Calculated properties

Task: estimate the HSE06@PBE result for a free-standing 2D crystal of WMoS₄ (uniaxial strain of +6% in the sheet plane, transverse to the shortest primitive vector).
Answer: computed VBM–CBM gap 1.9 eV

Q: What does DFT (PBE) give for Hf3Ti2NbN6 (Amm2) (+4.5% uniaxial strain along [100])?
A: The computed VBM–CBM gap is 0.0 eV.

Q: What does HSE03 give for rhombohedral barium titanium oxide?
A: The computed VBM–CBM gap is 3.8 eV.
As measured, BaTiO3 (P4mm) has a band gap of 3.15 eV.

Task: estimate the r2SCAN meta-GGA result for Mg₂ZnO₃ (P3̄m1, #164) ([11̄00] axis strained uniaxially by +1.6%).
Answer: computed VBM–CBM gap 3.8 eV

Task: estimate the HSE06@PBE result for In₂GaAlN₄ (Cm, #8) ([100] axis strained uniaxially by +2%).
Answer: computed VBM–CBM gap 1.7 eV

Task: estimate the DFT-LDA result for InGa3N4 (Pm).
Answer: computed VBM–CBM gap 0.8 eV
Measurements on InGa3N4 (alloy, P63mc) find a band gap of 2.55 eV (film, 105 nm, 295 K, optical transmission).

Q: What does r2SCAN+rVV10 give for Ga₃Sb₂P₅ (R3m, #160)?
A: The computed VBM–CBM gap is 0.3 eV.

Task: estimate the DFT (PBEsol) result for LiAsF6 (R-3) (-0.8% biaxial strain in the (0001) plane).
Answer: computed VBM–CBM gap 5.0 eV

Q: What does TASK give for Al₃NO₃ (R3̄m, #166) ([0001] axis strained uniaxially by +1%)?
A: The computed VBM–CBM gap is 6.3 eV.

Q: What does HSE06@PBE give for HfSi₂O₆ (C222, #21) (under 4 GPa pressure)?
A: The computed VBM–CBM gap is 6.7 eV.

Task: estimate the GW (G₀W₀@PBEsol) result for InAlP₂ (P4̄m2, #115) (+2% strain along [001], no Poisson relaxation).
Answer: computed VBM–CBM gap 2.1 eV
When Al0.5In0.5P (alloy, F-43m) is measured, the smallest direct gap is 2.69 eV (film, 5 K).

Q: What does DFT-LDA give for In₃Ga₂Al₂P₇ (R3m, #160) (biaxial ε∥ = -1.2%, (101̄0) plane)?
A: The computed VBM–CBM gap is 0.9 eV.

Q: What does HSE06@PBE give for silver(I) nitrate (R3̄c, #167)?
A: The computed VBM–CBM gap is 3.2 eV.

Task: estimate the vdW-DF-cx result for Pt₂SSe₃ (P1̄, #2).
Answer: computed VBM–CBM gap 0.0 eV

Q: What does r2SCAN meta-GGA give for Fe₃Co₃Ni₂ (Pmmm, #47)?
A: The computed VBM–CBM gap is 0.0 eV.

Task: estimate the SCAN result for Ti₄AlGeC₂ (P6̄m2, #187).
Answer: computed VBM–CBM gap 0.0 eV